Relaxed structures from a DFT study of interstitial Ag in HfS2 (P-3m1)

They can include metastable forms and reference structures, such as a clean host or a free molecule. Learned potentials proposed many of the starting structures, and made any amorphous part.

A periodic cell (AgHf18S36, charge +1), relaxed in r2SCAN+rVV10:
55
Lattice="10.8913 0 0 5.4457 9.4321 0 0 0 11.7602" pbc="T T T"
Hf 5.448 3.142 0.005
S 10.894 2.107 1.343
S 7.269 8.382 1.346
S 14.518 8.381 1.344
S 3.617 2.09 1.405
S 7.277 2.092 1.405
S 9.072 5.237 1.4
S 12.715 5.239 1.399
S 5.448 5.256 1.401
S 10.895 8.391 1.4
Ag 10.878 0.007 2.939
S 5.448 1.044 4.473
S 1.823 1.052 4.526
S 9.071 1.058 4.532
S 3.625 4.196 4.476
S 7.271 4.197 4.474
S 10.895 4.179 4.468
S 5.45 7.329 4.529
S 9.065 7.345 4.466
S 12.722 7.345 4.47
Hf 5.45 3.147 5.902
Hf 9.075 3.175 5.933
Hf 12.713 3.168 5.931
Hf 7.284 6.273 5.928
Hf 10.891 6.289 5.869
Hf 14.506 6.272 5.931
Hf 9.1 9.429 5.927
Hf 12.679 9.425 5.931
Hf 0.001 0 6.065
S 3.638 2.099 7.343
S 7.259 2.102 7.343
S 5.449 5.235 7.344
S 12.69 5.251 7.35
S 10.893 2.127 7.383
S 9.096 5.255 7.355
S 7.293 8.369 7.38
S 10.89 8.364 7.351
S 14.496 8.37 7.38
S 1.847 1.066 10.254
S 5.448 1.069 10.282
S 9.051 1.066 10.253
S 3.652 4.182 10.28
S 7.244 4.183 10.284
S 10.894 4.201 10.288
S 5.449 7.307 10.253
S 9.085 7.336 10.29
S 12.701 7.337 10.288
Hf 0.004 0.006 11.57
Hf 3.659 0.01 11.706
Hf 7.238 0.008 11.704
Hf 1.838 3.166 11.702
Hf 9.06 3.163 11.703
Hf 3.626 6.266 11.699
Hf 7.27 6.267 11.704
Hf 10.891 6.287 11.732

A periodic cell (AgHf36S72, charge +1), relaxed in r2SCAN+rVV10:
109
Lattice="10.8913 -6.2881 -5.8801 0 12.5762 -5.8801 10.8913 6.2881 5.8801" pbc="T T T"
Ag 10.878 6.295 -8.82
S 10.891 -2.074 -7.351
S 18.134 10.471 -7.35
S 9.074 1.075 -7.295
S 12.707 1.075 -7.296
S 7.283 4.207 -7.272
S 14.499 4.206 -7.274
S 5.467 7.323 -7.294
S 16.316 7.323 -7.296
S 3.649 10.471 -7.348
S 7.283 10.47 -7.294
S 10.89 10.456 -7.272
S 14.498 10.47 -7.295
S 10.892 4.198 -7.213
S 9.076 7.337 -7.21
S 12.703 7.334 -7.214
Hf 10.891 0.001 -5.881
Hf 5.445 9.434 -5.879
Hf 16.338 9.434 -5.881
Hf 9.057 3.128 -5.814
Hf 12.726 3.127 -5.814
Hf 7.234 6.281 -5.811
Hf 14.547 6.28 -5.815
Hf 9.07 9.461 -5.811
Hf 12.711 9.458 -5.814
Hf 10.892 6.29 -5.672
S 10.891 -4.194 -4.549
S 9.075 -1.072 -4.465
S 12.708 -1.072 -4.465
S 3.608 8.397 -4.464
S 18.175 8.396 -4.466
S 1.81 11.532 -4.546
S 5.424 11.543 -4.464
S 16.358 11.543 -4.466
S 19.969 11.531 -4.55
S 7.241 2.082 -4.422
S 10.892 2.076 -4.412
S 14.541 2.083 -4.421
S 5.421 5.231 -4.421
S 9.054 5.229 -4.358
S 12.729 5.228 -4.359
S 16.36 5.232 -4.422
S 7.242 8.396 -4.41
S 10.891 8.412 -4.358
S 14.54 8.395 -4.413
S 9.073 11.555 -4.42
S 12.709 11.554 -4.422
S 1.838 1.062 -1.521
S 5.47 1.058 -1.456
S 16.313 1.06 -1.458
S 19.944 1.063 -1.522
S 3.651 4.21 -1.457
S 18.132 4.209 -1.458
S 9.073 13.599 -1.459
S 12.71 13.601 -1.457
S 10.891 16.742 -1.521
S 9.079 1.051 -1.432
S 12.702 1.051 -1.432
S 7.265 4.195 -1.434
S 10.891 4.196 -1.437
S 14.518 4.195 -1.435
S 5.449 7.34 -1.432
S 9.079 7.336 -1.437
S 12.705 7.336 -1.437
S 16.334 7.34 -1.432
S 7.26 10.476 -1.432
S 10.891 10.477 -1.436
S 14.522 10.477 -1.432
Hf 3.655 0.009 -0.065
Hf 18.126 0.01 -0.068
Hf 1.834 3.164 -0.067
Hf 19.948 3.164 -0.068
Hf 9.07 15.695 -0.068
Hf 12.713 15.697 -0.065
Hf 7.266 0.006 0.001
Hf 10.89 0.013 0.003
Hf 14.518 0.008 0
Hf 5.455 3.151 -0.001
Hf 9.082 3.152 0
Hf 12.701 3.153 0
Hf 16.328 3.151 -0.001
Hf 3.637 6.291 0.001
Hf 7.27 6.29 0
Hf 10.892 6.289 -0.001
Hf 14.513 6.289 0
Hf 18.145 6.289 0
Hf 5.454 9.428 0.002
Hf 9.081 9.426 0
Hf 12.702 9.426 0
Hf 16.327 9.427 0.002
Hf 7.264 12.571 0
Hf 10.891 12.566 -0.001
Hf 14.518 12.572 0.001
S 3.606 2.085 1.393
S 7.261 2.101 1.433
S 10.892 2.102 1.437
S 14.522 2.103 1.433
S 18.176 2.084 1.393
S 5.449 5.24 1.433
S 9.079 5.243 1.436
S 12.704 5.243 1.436
S 16.333 5.239 1.434
S 7.265 8.384 1.436
S 10.891 8.382 1.436
S 14.517 8.383 1.436
S 9.08 11.528 1.433
S 12.702 11.528 1.433
S 10.891 14.7 1.393
Hf 10.891 6.289 5.671

A periodic cell (AgHf18S36, charge +1), relaxed in r2SCAN+rVV10 with forces of up to 0.16 eV/Å left:
55
Lattice="10.8913 0 0 5.4457 9.4321 0 0 0 11.7602" pbc="T T T"
S 7.253 2.129 1.295
S 3.729 2.162 1.313
S 10.79 2.17 1.32
S 5.471 5.224 1.292
S 9.044 5.227 1.291
S 7.268 8.255 1.323
S 12.703 5.235 1.38
S 10.879 8.39 1.382
S 14.53 8.391 1.385
Ag 1.826 1.039 2.352
S 7.26 4.191 4.44
S 12.709 7.34 4.417
S 5.408 1.032 4.475
S 9.121 1.031 4.473
S 3.601 4.163 4.475
S 10.932 4.161 4.474
S 5.45 7.377 4.479
S 9.08 7.38 4.479
S 1.818 1.049 4.701
Hf 7.264 0.006 5.85
Hf 10.901 6.282 5.845
Hf 5.453 3.146 5.887
Hf 9.075 3.149 5.879
Hf 3.629 6.281 5.85
Hf 7.268 6.282 5.882
Hf 12.712 3.202 6.039
Hf 9.13 9.405 6.036
Hf 16.282 9.399 6.035
S 7.265 2.086 7.303
S 5.439 5.246 7.301
S 9.089 5.243 7.3
S 10.952 8.347 7.346
S 3.666 2.114 7.393
S 10.863 2.114 7.385
S 12.709 5.304 7.354
S 7.263 8.348 7.385
S 14.468 8.348 7.35
S 7.26 4.197 10.129
S 5.458 1.016 10.222
S 9.065 1.013 10.228
S 3.609 4.226 10.22
S 10.909 4.219 10.224
S 5.405 7.347 10.222
S 9.107 7.346 10.219
S 1.812 1.05 10.299
S 12.706 7.339 10.267
Hf 5.477 3.164 11.571
Hf 9.047 3.157 11.579
Hf 7.257 6.264 11.569
Hf 12.709 3.183 11.658
Hf 10.897 6.295 11.694
Hf 14.508 6.289 11.698
Hf 9.107 9.417 11.662
Hf 12.698 9.421 11.701
Hf 16.293 9.405 11.667

A periodic cell (AgHf18S36, charge +1), relaxed in HSE06:
55
Lattice="10.8913 0 0 5.4457 9.4321 0 0 0 11.7602" pbc="T T T"
Hf 5.446 3.14 0.006
S 10.894 2.102 1.332
S 7.264 8.386 1.334
S 14.524 8.386 1.33
S 3.611 2.087 1.398
S 7.282 2.089 1.396
S 9.07 5.237 1.393
S 12.716 5.239 1.39
S 5.447 5.26 1.391
S 10.895 8.392 1.391
Ag 10.882 0.006 2.938
S 1.816 1.05 4.54
S 5.447 1.042 4.482
S 9.077 1.055 4.544
S 3.623 4.195 4.484
S 7.274 4.198 4.483
S 10.895 4.174 4.474
S 5.451 7.335 4.542
S 9.062 7.348 4.474
S 12.724 7.347 4.479
Hf 5.451 3.148 5.905
Hf 9.077 3.173 5.94
Hf 12.712 3.168 5.938
Hf 7.285 6.274 5.936
Hf 10.889 6.287 5.866
Hf 14.507 6.27 5.938
Hf 9.1 9.428 5.934
Hf 12.682 9.427 5.938
Hf 0.001 0 6.08
S 3.638 2.1 7.344
S 7.261 2.102 7.345
S 5.451 5.236 7.346
S 10.894 2.128 7.393
S 9.099 5.255 7.357
S 12.686 5.254 7.352
S 7.292 8.369 7.39
S 10.892 8.359 7.351
S 14.495 8.368 7.39
S 1.849 1.068 10.244
S 9.049 1.067 10.244
S 5.449 7.306 10.245
S 5.448 1.073 10.278
S 3.655 4.181 10.279
S 7.24 4.181 10.283
S 10.894 4.2 10.286
S 9.085 7.338 10.288
S 12.699 7.337 10.286
Hf 0.004 0.007 11.554
Hf 3.659 0.01 11.698
Hf 7.238 0.008 11.696
Hf 1.837 3.166 11.696
Hf 9.062 3.164 11.697
Hf 3.623 6.268 11.692
Hf 7.271 6.268 11.697
Hf 10.89 6.286 11.729

A periodic cell (AgHf18S36, net moment 1 μB), relaxed in HSE06:
55
Lattice="10.8913 0 0 5.4457 9.4321 0 0 0 11.7602" pbc="T T T"
S 10.896 2.111 1.337
S 7.274 8.382 1.339
S 14.512 8.379 1.344
S 3.617 2.086 1.407
S 7.273 2.09 1.401
S 9.069 5.234 1.391
S 12.718 5.235 1.392
S 5.444 5.255 1.397
S 10.894 8.392 1.394
Ag 10.883 0.006 2.937
S 5.447 1.043 4.478
S 1.828 1.056 4.527
S 9.067 1.058 4.538
S 3.623 4.2 4.482
S 7.274 4.2 4.484
S 10.899 4.179 4.473
S 5.448 7.326 4.536
S 9.069 7.348 4.471
S 12.72 7.348 4.47
Hf 5.447 3.145 5.904
Hf 9.077 3.171 5.937
Hf 12.715 3.167 5.94
Hf 7.285 6.278 5.934
Hf 10.895 6.291 5.878
Hf 14.499 6.277 5.936
Hf 9.102 9.429 5.935
Hf 12.681 9.422 5.937
Hf 0.001 -0.001 6.051
S 5.447 5.235 7.348
S 3.64 2.095 7.35
S 7.258 2.099 7.35
S 10.888 2.122 7.379
S 12.689 5.248 7.358
S 9.095 5.251 7.353
S 7.284 8.368 7.38
S 10.892 8.358 7.356
S 14.499 8.371 7.39
S 1.844 1.065 10.244
S 5.448 1.076 10.274
S 9.057 1.068 10.254
S 3.653 4.187 10.273
S 7.243 4.184 10.286
S 10.898 4.2 10.285
S 5.454 7.313 10.256
S 9.087 7.34 10.284
S 12.699 7.341 10.282
Hf 0.004 0.006 11.584
Hf 3.659 0.015 11.698
Hf 7.236 0.008 11.696
Hf 1.845 3.16 11.697
Hf 9.06 3.159 11.699
Hf 3.624 6.267 11.691
Hf 7.269 6.269 11.7
Hf 10.894 6.289 11.73
Hf 5.441 3.14 11.756

A periodic cell (AgHf18S36, charge +1), relaxed in DD-RSH-CAM:
55
Lattice="10.8913 0 0 5.4457 9.4321 0 0 0 11.7602" pbc="T T T"
Hf 5.446 3.14 0.007
S 10.894 2.102 1.325
S 7.264 8.387 1.326
S 14.524 8.387 1.323
S 3.609 2.086 1.399
S 7.283 2.087 1.396
S 9.069 5.236 1.393
S 12.717 5.238 1.391
S 5.447 5.263 1.391
S 10.895 8.395 1.391
Ag 10.882 0.006 2.938
S 1.816 1.049 4.547
S 5.447 1.04 4.482
S 3.622 4.196 4.483
S 7.275 4.198 4.484
S 10.895 4.171 4.475
S 5.451 7.335 4.549
S 9.059 7.35 4.474
S 12.727 7.348 4.479
S 9.078 1.054 4.551
Hf 5.45 3.147 5.905
Hf 9.077 3.173 5.945
Hf 12.714 3.167 5.944
Hf 7.284 6.274 5.941
Hf 10.889 6.288 5.865
Hf 14.507 6.27 5.942
Hf 9.1 9.429 5.94
Hf 12.682 9.428 5.943
Hf 0.001 0 6.092
S 3.641 2.101 7.351
S 7.259 2.103 7.352
S 10.894 2.131 7.402
S 5.451 5.234 7.352
S 9.101 5.256 7.362
S 12.685 5.255 7.357
S 7.295 8.368 7.4
S 10.892 8.358 7.357
S 14.493 8.367 7.399
S 1.851 1.069 10.235
S 9.046 1.069 10.234
S 5.448 7.303 10.235
S 5.448 1.075 10.272
S 3.656 4.18 10.274
S 7.238 4.179 10.277
S 10.894 4.202 10.28
S 9.087 7.337 10.282
S 12.696 7.335 10.279
Hf 0.004 0.007 11.542
Hf 3.659 0.01 11.693
Hf 7.237 0.007 11.69
Hf 1.837 3.167 11.691
Hf 9.062 3.164 11.692
Hf 3.622 6.268 11.687
Hf 7.272 6.268 11.692
Hf 10.89 6.287 11.729

A periodic cell (AgHf18S36, net moment 1 μB), relaxed in DD-RSH-CAM:
55
Lattice="10.8913 0 0 5.4457 9.4321 0 0 0 11.7602" pbc="T T T"
S 10.896 2.112 1.332
S 7.275 8.381 1.335
S 14.511 8.378 1.339
S 3.617 2.086 1.41
S 7.274 2.09 1.405
S 9.068 5.234 1.396
S 12.719 5.234 1.397
S 5.445 5.257 1.401
S 10.895 8.393 1.399
Ag 10.883 0.006 2.938
S 5.447 1.042 4.474
S 1.829 1.056 4.532
S 9.066 1.059 4.543
S 3.621 4.2 4.477
S 7.275 4.201 4.479
S 10.898 4.178 4.468
S 5.449 7.325 4.541
S 9.068 7.348 4.466
S 12.72 7.348 4.466
Hf 5.448 3.146 5.902
Hf 9.077 3.175 5.939
Hf 12.715 3.169 5.942
Hf 7.287 6.277 5.937
Hf 10.895 6.289 5.877
Hf 14.497 6.275 5.939
Hf 9.104 9.427 5.937
Hf 12.679 9.421 5.94
Hf 0.001 -0.001 6.06
S 3.642 2.096 7.353
S 7.257 2.1 7.354
S 10.888 2.125 7.386
S 5.447 5.234 7.352
S 12.687 5.248 7.364
S 9.098 5.253 7.36
S 7.288 8.366 7.387
S 10.891 8.354 7.363
S 14.496 8.369 7.397
S 1.847 1.067 10.237
S 9.054 1.07 10.247
S 5.453 7.309 10.249
S 5.448 1.079 10.268
S 3.654 4.186 10.266
S 7.241 4.183 10.279
S 10.898 4.202 10.28
S 9.088 7.339 10.28
S 12.697 7.34 10.278
Hf 0.004 0.005 11.575
Hf 3.661 0.015 11.696
Hf 7.235 0.009 11.694
Hf 1.847 3.162 11.695
Hf 9.058 3.16 11.696
Hf 3.623 6.265 11.689
Hf 7.269 6.267 11.697
Hf 10.894 6.288 11.732
Hf 5.441 3.141 11.757
